First-principles data

Calculations on fcc Ni (face-centered cubic starting structure) with MACE-MPA-0 (machine-learned potential) yield an isotropic shear modulus μ (Hill approximation) of 94.92 GPa, a Hill-averaged Young's modulus of 248.4 GPa, a c11 of 290.1 GPa, a c12 of 179.1 GPa, a c44 of 136.0 GPa and a ν_VRH of 0.308. In experiments on it, the shear modulus is 80 GPa, the Young's modulus is 210 GPa (fcc), the C11 is 250 GPa (rounded values), the C12 is 147.3 GPa (cubic, single crystal, 298 K), the C44 is 125 GPa (cubic, single crystal, 298 K) and the Poisson's ratio is 0.31 (fcc).
Calculations on Mn₂MgF₁₀ (C2) with PBE+U yield a formation enthalpy of -2.7 eV/atom.
With r2SCAN, we obtain for Al₄NPAs₂ (Cm) (+1.5% (001) biaxial strain) a longest P bond length in the first coordination shell of 2.430 Å and a lattice strain Δd/d0 of the (001) planes of -1.137 %.
With GLLB-SC, we obtain for ZnCd₃Te₂Se₂ (Amm2) (-3.6% axial strain in the [001] direction) an average electron effective mass of 0.09 m₀.
Calculations on HfZrTiSiO8 (I-4m2) with PBE yield a hole effective mass (harmonic mean over directions) of 4.500 m₀.
Calculations on Al₂PAs (Pm) (+0.8% axial strain in the [010] direction) with PBE yield a length of lattice vector a of 6.860 Å, a cell length b of 4.004 Å, a unit-cell edge length c of 9.717 Å, a density of 2.984 g/cc, a ⟨dNN⟩ of 2.415 Å and a shortest center-to-vertex distance in the As coordination polyhedron of 2.446 Å.
With LDA, we obtain for Mo₂S₃Se (Pmm2) ((010) biaxial strain, ε∥ = +3.6%, ε⊥ = 0) a computed VBM–CBM gap of 0.2 eV. Experimentally, Mo2S3Se (alloy, P63/mmc) has an optical gap of 1.79 eV (1 layer, photoluminescence).
With RPBE, we obtain for PtCoFe₂ (P4mm) a net magnetic moment μ of 1.9 Bohr magnetons per atom.
Calculations on Y₂C₂N₄O (C2/c) (+0.5% (001) biaxial strain) with PBE (remark: doubtful) yield an average electron effective mass of 1.74 m₀.
Calculations on Cs6CoZnCl10 (I-42m) (-1.6% uniaxial strain along [110]) with PET-OMat-S (machine-learned potential) yield a cell volume per atom of 36 Å³/atom.
With LDA, we obtain for Y₆AlC₂Pb (P4/mmm) (-1% (001) biaxial strain) a D(EF) of 0.309 states/eV per atom, an E_strained − E_unstrained of 3.248 meV atom⁻¹ and an average in-plane normal stress (+ tensile, − compressive) of -2.352 GPa.
With PET-OMAD-S (machine-learned potential), we obtain for Al₂Ga₂InSb₅ (Cm) (+0.8% (010) biaxial strain) a cell volume per atom of 30 Å³/atom.
With rev-vdW-DF2, we obtain for MoTaSe₄ (P6̄m2) a mean density of states in a window of roughly ±0.2 eV centred on EF of 0.437 states/eV per atom.
With PBE+D3(BJ), we obtain for MgBrI (P3m1) (-0.8% axial strain in the [112̄0] direction) a minimum optical phonon frequency ω_min at the Γ point (imaginary modes negative) of 78.20 cm-1.
Calculations on SnGe₂SiO₈ (C2) with MACE-MPA-0 (machine-learned potential) yield a bulk modulus B0 of 16 GPa.
Calculations on SrZrFe4 (F-43m) (at 4 GPa) with PBE (remark: doubtful) yield a net magnetic moment μ of 1.2 Bohr magnetons per atom.